DFT results

Compound  Symmetry  Case  Functional  Result  experiment
Co4SrB  Pnma, #62  -  PBE  a-axis length 5.500 Å; b-axis length 5.349 Å; lattice constant c 10.98 Å  -
Sc3W3Sb2  Amm2  at 2 GPa  PBE  a-axis length 4.908 Å; b-axis length 6.061 Å; lattice constant c 10.18 Å; mass density 10.20 g/cm3; average nearest-neighbor distance ⟨d_NN⟩ 2.820 Å; average distance from the Sb site to its first coordination shell 3.100 Å  -
Mo3VSe4Te4  Cm  -  r²SCAN+rVV10  a-axis length 27.63 Å; b-axis length 3.434 Å; lattice constant c 5.959 Å; mass density 6.983 g/cm3; average nearest-neighbor distance ⟨d_NN⟩ 2.581 Å; conventional unit cell angle β 101.5 degrees  -
Hf3NbO8  P2/m, #10  +1% strain applied along the [010] axis  r²SCAN  a-axis length 4.817 Å; b-axis length 3.195 Å; lattice constant c 9.608 Å; mass density 8.492 g/cm3; average nearest-neighbor distance ⟨d_NN⟩ 2.058 Å; shortest Hf nearest-neighbour distance 2.061 Å  -
ThCr2Si2-type Ni2LaAs2  -  at a pressure of 1.5 GPa  PBE  a-axis length 4.137 Å; lattice constant c 10.09 Å; mass density 7.811 g/cm3; average nearest-neighbor distance ⟨d_NN⟩ 2.546 Å; average nearest-neighbor distance at the 16-coordinate La site 3.242 Å  Ni2LaAs2 (tetragonal ThCr2Si2-type, I4/mmm) at ambient pressure: c = 9.93 Å (diffraction)
ordered Ge0.5Si2Sn0.5C2  P3m1, #156  ε_biax = -0.75% in the (0001) plane  rev-vdW-DF2  a-axis length 3.069 Å; lattice constant c 16.22 Å; mass density 4.416 g/cm3; average nearest-neighbor distance ⟨d_NN⟩ 1.977 Å; shortest Ge nearest-neighbour distance 2.500 Å; longest Ge–X distance (X = first-shell neighbor) 2.500 Å  -
Sr4As2O  I4/mmm, #139  -1.5% strain applied along the [110] axis  PBEsol  a-axis length 4.793 Å; lattice constant c 16.25 Å; mass density 4.595 g/cm3; average nearest-neighbor distance ⟨d_NN⟩ 2.717 Å; shortest Sr nearest-neighbour distance 2.396 Å; longest Sr–X distance (X = first-shell neighbor) 3.097 Å  unstrained Sr4As2O (I4/mmm): a = 4.831 Å
BiGaCu6  P-6m2, #187  -  PBE  a-axis length 5.674 Å; lattice constant c 4.204 Å; mass density 9.349 g/cm3; average nearest-neighbor distance ⟨d_NN⟩ 2.595 Å; shortest Bi nearest-neighbour distance 2.793 Å; longest Bi–X distance (X = first-shell neighbor) 2.837 Å  -
NiAuO2  P-4m2, #115  +3.6% strain applied along the [110] axis  PBEsol  a-axis length 2.938 Å; lattice constant c 11.01 Å; mass density 10.07 g/cm3; average nearest-neighbor distance ⟨d_NN⟩ 1.984 Å; shortest Au nearest-neighbour distance 2.144 Å; longest Au–X distance (X = first-shell neighbor) 2.148 Å  -
TiNbSi4  F222  -  PBEsol  a-axis length 4.778 Å; b-axis length 8.244 Å; lattice constant c 8.584 Å; mass density 4.972 g/cm3; average nearest-neighbor distance ⟨d_NN⟩ 2.535 Å; shortest Nb nearest-neighbour distance 2.575 Å  -
Sc3InO6  R3  -1.2% uniaxial strain along [0001]  PBE  a-axis length 5.434 Å; lattice constant c 14.33 Å; mass density 4.698 g/cm3; average nearest-neighbor distance ⟨d_NN⟩ 2.085 Å; shortest O nearest-neighbour distance 2.076 Å; longest O–X distance (X = first-shell neighbor) 2.300 Å  -
PtTaTe4  P2/m, #10  -  r²SCAN+D3(BJ)  a-axis length 6.164 Å; b-axis length 3.878 Å; lattice constant c 6.905 Å; mass density 8.919 g/cm3; average nearest-neighbor distance ⟨d_NN⟩ 2.729 Å; conventional unit cell angle β 90.65 degrees  -
PtNi  R-3m, #166  -  PBEsol  a-axis length 2.681 Å; lattice constant c 12.56 Å; mass density 16.17 g/cm3; average nearest-neighbor distance ⟨d_NN⟩ 2.604 Å  -
GaAs  P63/mmc, #194  -  PBE  a-axis length 3.761 Å; lattice constant c 6.467 Å; mass density 6.065 g/cm3; average nearest-neighbor distance ⟨d_NN⟩ 2.707 Å; shortest distance between gallium and a neighbouring atom 2.707 Å  GaAs (F-43m): density 5.3169 g/cm³ (single crystal, 298 K)
MoTiN2  P63/mmc, #194  ε_biax = -2% in the (0001) plane  LDA  a-axis length 2.761 Å; lattice constant c 11.09 Å; mass density 7.791 g/cm3; average nearest-neighbor distance ⟨d_NN⟩ 2.107 Å; shortest Ti nearest-neighbour distance 2.125 Å; longest Ti–X distance (X = first-shell neighbor) 2.125 Å  -
TiW3ZrC5  R3m, #160  at a pressure of 3 GPa  PBEsol  a-axis length 3.103 Å; lattice constant c 37.86 Å; mass density 11.85 g/cm3; average nearest-neighbor distance ⟨d_NN⟩ 2.170 Å; shortest W nearest-neighbour distance 2.155 Å; longest W–X distance (X = first-shell neighbor) 2.188 Å  -
MnNi3Mg3O8  R-3m, #166  -  PBE+U  a-axis length 5.980 Å; lattice constant c 14.50 Å  -
CrKSe2  R-3m, #166  ε_biax = +0.5% in the (0001) plane  PBE  a-axis length 3.879 Å; lattice constant c 22.17 Å; mass density 4.295 g/cm3; average nearest-neighbor distance ⟨d_NN⟩ 2.764 Å; shortest Se nearest-neighbour distance 2.595 Å; longest Se–X distance (X = first-shell neighbor) 2.595 Å  unstrained CrKSe2 (R-3m): a = 3.798 Å
ordered InGa0.5Al0.5O3  Cm, #8  -  PBEsol  a-axis length 12.93 Å; b-axis length 3.202 Å; lattice constant c 5.971 Å; mass density 5.790 g/cm3; average nearest-neighbor distance ⟨d_NN⟩ 1.873 Å; conventional unit cell angle β 101.4 degrees  -
Al2YSc4N7  R3m, #160  -  PBE  a-axis length 3.161 Å; lattice constant c 53.88 Å; mass density 4.495 g/cm3; average nearest-neighbor distance ⟨d_NN⟩ 2.211 Å; shortest Al nearest-neighbour distance 2.145 Å; longest Al–X distance (X = first-shell neighbor) 2.148 Å  -
TiSi2O6  C2, #5  ε_biax = -3% in the (001) plane  PBE  a-axis length 9.175 Å; b-axis length 4.891 Å; lattice constant c 5.786 Å; mass density 2.559 g/cm3; average nearest-neighbor distance ⟨d_NN⟩ 1.649 Å; shortest O nearest-neighbour distance 1.626 Å  -
HfTi2VO8  Cmm2  -  PBE  a-axis length 6.554 Å; b-axis length 6.645 Å; lattice constant c 6.083 Å; mass density 5.681 g/cm3; average nearest-neighbor distance ⟨d_NN⟩ 1.932 Å  -
NiPdPtFe  Pmm2, #25  -  PBE  a-axis length 3.763 Å; b-axis length 3.810 Å; lattice constant c 11.43 Å; mass density 12.64 g/cm3; average nearest-neighbor distance ⟨d_NN⟩ 2.639 Å  -
TaTiSi4  C2/m, #12  ε_biax = +0.5% in the (001) plane  PBEsol  a-axis length 13.65 Å; b-axis length 3.543 Å; lattice constant c 7.138 Å; mass density 6.563 g/cm3; average nearest-neighbor distance ⟨d_NN⟩ 2.494 Å; shortest Ti nearest-neighbour distance 2.572 Å  -
ordered Zr0.5Hf0.5GeSi  C2, #5  -  PBEsol  a-axis length 5.110 Å; b-axis length 8.710 Å; lattice constant c 5.174 Å; mass density 7.812 g/cm3; average nearest-neighbor distance ⟨d_NN⟩ 2.670 Å; conventional unit cell angle β 119.6 degrees  -
lambda-MnO2  -  spin-polarized, FM  PBEsol  a-axis length 8.020 Å; mass density 4.477 g/cm3; average nearest-neighbor distance ⟨d_NN⟩ 1.900 Å  MnO2 (phase not stated): density 5 g/cm³ (298 K); MnO2 (spinel (λ), Fd-3m): a = 8.029 Å
Nb2MnCoSb2  R3m  -3% uniaxial strain along [11-20]  PBE  a-axis length 4.240 Å; lattice constant c 20.79 Å; mass density 8.536 g/cm3; average nearest-neighbor distance ⟨d_NN⟩ 2.543 Å; shortest Nb nearest-neighbour distance 2.520 Å; longest Nb–X distance (X = first-shell neighbor) 2.994 Å  -
SnRuBa2O6  P4/mmm, #123  ε_biax = +1% in the (001) plane  PBEsol  a-axis length 4.052 Å; lattice constant c 8.183 Å; mass density 7.298 g/cm3; average nearest-neighbor distance ⟨d_NN⟩ 2.182 Å; shortest Sn nearest-neighbour distance 2.026 Å; longest Sn–X distance (X = first-shell neighbor) 2.084 Å  -
InB5N6  P-62m  at 6 GPa  r²SCAN+D3(BJ)  a-axis length 4.609 Å; lattice constant c 6.024 Å; mass density 3.789 g/cm3; average nearest-neighbor distance ⟨d_NN⟩ 1.504 Å; shortest B nearest-neighbour distance 1.384 Å; longest B–X distance (X = first-shell neighbor) 1.538 Å  -
CrCuCs3O4  Amm2, #38  -  PBE+U  a-axis length 11.34 Å; b-axis length 6.617 Å; lattice constant c 10.57 Å  -
CrHoC2  Cmcm, #63  -  PBE  a-axis length 3.334 Å; b-axis length 5.808 Å; lattice constant c 9.599 Å  -
GaIn2As2Sb  P-3m1, #164  ε_biax = -2.4% in the (0001) plane  PBE  a-axis length 3.901 Å; lattice constant c 10.73 Å; mass density 6.702 g/cm3; average nearest-neighbor distance ⟨d_NN⟩ 2.817 Å; shortest Ga nearest-neighbour distance 2.715 Å; longest Ga–X distance (X = first-shell neighbor) 2.715 Å  -